First-principles data

| crystal | symmetry | system | method | remark | result | lab value |
|---|---|---|---|---|---|---|
| L10 FePt | P4/mmm, tetragonal | ε_[100] = +3%, uniaxial | HSE12s | - | volume 15 Å³/atom | unstrained FePt (P4/mmm): volume 13.80 Å³/atom (diffraction) |
| α-SnS | Pnma, orthorhombic | (100)-plane biaxial strain: +2% | r²SCAN | without LO-TO splitting | ω_max(Γ) 298 cm-1 | - |
| hexagonal ScNb3Zr2 | P-62m, hexagonal | in the ScHf3Zr2 lattice | r²SCAN | - | mean NN distance 3.134 Å; ⟨dNN⟩ (Nb site, 12-fold coordination) 3.192 Å | - |
| rhombohedral In3BPSb3 | R3m, rhombohedral | - | GGA-PBEsol | - | minimum optical phonon frequency ω_min at the Γ point (imaginary modes negative) 29.06 cm-1 | - |
| orthorhombic SrCaZr2O6 | Imm2, orthorhombic | in the SrCaTi2O6 lattice | HSE | without LO-TO splitting | ω_max(Γ) 956 cm-1 | - |
| trigonal SrCaPd2Ga2 | P-3m1, trigonal | - | r²SCAN | - | computed band gap 0.0 eV | - |
| monoclinic Rb2Ag2ThS4 | C2/m, monoclinic | - | rev-vdW-DF2 | doubtful | directionally averaged hole effective mass (harmonic mean) 0.870 m0 | - |
| wurtzite InP | P63mc, hexagonal | [11-20], [0001] shear strain component = +3% | PET-OMAD-S (machine-learned potential) | - | minimum optical phonon frequency ω_min at the Γ point (imaginary modes negative) 52.80 cm-1 | - |
| Ni2B | I4/mcm | +1% biaxial strain in the (001) plane | HSE03 | - | computed band gap 0.0 eV | unstrained Ni2B (I4/mcm): band gap 0 eV (metallic, no gap) |
| tetragonal MoPt3Al2 | P4/mmm, tetragonal | in the MoRh3Al2 lattice | HSE | - | minimum optical phonon frequency ω_min at the Γ point (imaginary modes negative) 75.80 cm-1 | - |
| Pt9Al2Ga | P-3m1 | - | SCAN+rVV10 | - | formation enthalpy -0.8 eV/atom | - |
| MgCu2SiO3Se | Cm | - | GGA-PBEsol | - | bulk modulus B 62 GPa | - |
| rhombohedral BaMgS2O8 | R-3, rhombohedral | - | HSE | - | computed band gap 8.2 eV | - |
| monoclinic CdHg2ZnTe4 | Pm, monoclinic | - | PET-OMAD-S+D3(BJ) (machine-learned potential) | - | bulk modulus B 47 GPa | - |
| monoclinic Mg2BeSe3 | Cc, monoclinic | - | r2SCAN+D3(BJ)-ATM | - | directionally averaged hole effective mass (harmonic mean) 0.573 m0 | - |
| triclinic LuScBiTe | P1, triclinic | - | r2SCAN+D3(BJ)-ATM | - | formation enthalpy -1.1 eV/atom | - |
| tetragonal Be2Cd2STe3 | P-4m2, tetragonal | - | GGA-PBEsol | doubtful | ⟨ε∞⟩ 8.417; orientationally averaged refractive index in the long-wavelength limit 2.901 | - |
| rhombohedral Rb3AuSeS | R3c, rhombohedral | - | LDA | doubtful: it includes the strain energy of another functional's geometry | formation enthalpy -1.0 eV/atom | - |
| hexagonal La2ZnNiSb2 | P-6m2, hexagonal | - | HSE | doubtful: it includes the strain energy of another functional's geometry | formation enthalpy -0.9 eV/atom | - |
| trigonal Rb2LiIrI6 | P-3m1, trigonal | - | GGA-PBEsol | without LO-TO splitting | ω_max(Γ) 239 cm-1 | - |
| hexagonal ZrGa2 | P6/mmm, hexagonal | - | rMS-RPBEl | - | density of electronic states g(E) within roughly 0.2 eV on either side of the Fermi level 0.182 states/eV per atom | - |
| tetragonal Sb2Al3P5 | I-4m2, tetragonal | pressure: 3 GPa | r²SCAN | - | minimum optical phonon frequency ω_min at the Γ point (imaginary modes negative) -51.90 cm-1 | - |
| cubic Ti2WNi | Fm-3m, cubic | ε_[001] = +1.5%, uniaxial | r²SCAN | without LO-TO splitting | ω_max(Γ) 283 cm-1 | - |
| LaAgN | P4/nmm | - | optPBE-vdW | - | volume 19 Å³/atom | - |
| Si5C3 | R3m | +2% uniaxial strain along [0001] | GGA-PBEsol | - | minimum optical phonon frequency ω_min at the Γ point (imaginary modes negative) 84.60 cm-1 | - |
| ZnMoO4 | P2/c | -4.5% biaxial strain in the (100) plane, other dimensions held | HSE | - | mean NN distance 1.817 Å; distance from molybdenum to the closest atom in its first coordination shell 1.746 Å; distance from Mo to its farthest first-shell neighbor 1.850 Å | - |
| monoclinic ordered GaI1.5Br0.5 | C2, monoclinic | - | PET-OMat-S+D3(BJ) (machine-learned potential) | - | volume 39 Å³/atom | - |
| RbTe | Pbam | - | r²SCAN | doubtful | ⟨ε∞⟩ 5.262; orientationally averaged refractive index in the long-wavelength limit 2.294 | - |
| cubic ScHfMo4 | F-43m, cubic | pressure: 10 GPa | r²SCAN | - | density of electronic states g(E) within roughly 0.2 eV on either side of the Fermi level 0.679 states/eV per atom | - |
| tetragonal Ca2InGaP2 | P4mm, tetragonal | pressure: 3 GPa | SevenNet-0 (machine-learned potential) | - | volume 23 Å³/atom | - |
| monoclinic KRbAuBr3Cl | Pm, monoclinic | - | HSE | without LO-TO splitting | ω_max(Γ) 236 cm-1 | - |
| trigonal CaLaPt2Zn2 | P-3m1, trigonal | - | HSE | - | formation enthalpy -0.9 eV/atom | - |